We ran DFT (PBEsol) on orthorhombic MgCd3Se2S2 (Cmm2) and found that its calculated band gap is 1.18 eV.
We ran WC on trigonal Nb3MoAl2C2 (P3m1) and found that its calculated band gap is 0.00 eV.
As measured, unstrained CuInSSe (alloy, I-42d) has a band gap of 1.2 eV. When CuInSSe (I212121) (-2.25% uniaxial strain along [001], other dimensions held) is calculated with HSE06 hybrid DFT, the calculated band gap is 1.09 eV.
We ran revTPSS on ScIn2AlN4 (Cmmm) (-3% uniaxial strain along [001]) and found that its calculated band gap is 0.99 eV.
We ran DFT-LDA on orthorhombic CaAg2 (Imma) ((010) plane strained biaxially by +3%) and found that its calculated band gap is 0.00 eV.
We ran vdW-DF-C09 on rhombohedral Ga4Te2SeS (R3m) and found that its calculated band gap is 0.29 eV.
Experimentally, unstrained MoP2 (orthorhombic Cmc21) has a band gap of 0 eV (metallic, no gap). When orthorhombic MoP2 (Cmc2_1) (-1.5% uniaxial strain parallel to [100]) is calculated with DFT-LDA, the calculated band gap is 0.00 eV.
When rhombohedral HgZn4SSe4 (R3m) ((10-10) plane strained biaxially by -1%) is calculated with WC, the calculated band gap is 0.29 eV.
We ran HSE06 hybrid DFT on cubic TiNiCoAl (F-43m) (8 GPa) and found that its calculated band gap is 0.00 eV.
When trigonal BaSr2CoSi2O8 (P-3m1) is calculated with CAM-B3LYP, the calculated band gap is 7.77 eV.
We ran HSE06 hybrid DFT on monoclinic Ge7C (Pm) and found that its calculated band gap is 0.00 eV.
When trigonal Ti2Ta4CN5 (P3m1) is calculated with TM, the calculated band gap is 0.00 eV.
Experiment gives unstrained Al4C3 (R-3m) a band gap of 2.3 eV (single crystal, optical absorption). We ran HSE06 hybrid DFT on rhombohedral Al4C3 (R-3m) (+1% uniaxial strain parallel to [11-20]) and found that its calculated band gap is 2.06 eV.
When TaIrSi (F-43m) is calculated with GW (G0W0 from HSE06), the calculated band gap is 1.24 eV.
We ran DFT-LDA on tetragonal Al2CO (P-4m2) ((001) plane strained biaxially by -1%) and found that its calculated band gap is 0.79 eV.
When tetragonal RuPt2AuAl2 (P-4m2) is calculated with HSE06 hybrid DFT, the calculated band gap is 0.00 eV.